When the (11-20) surface of CoNiSbI in P3m1 (5.9 Å film) is calculated with PBEsol, the surface energy is 0.7 J/m^2.

We ran SevenNet-l3i5 (machine-learned potential) on melilite-type MgSr2Si2O7 and found that its V/N is 14 Å³ per atom. In experiments on it, the volume is 13.81 Å³/atom (293 K, diffraction).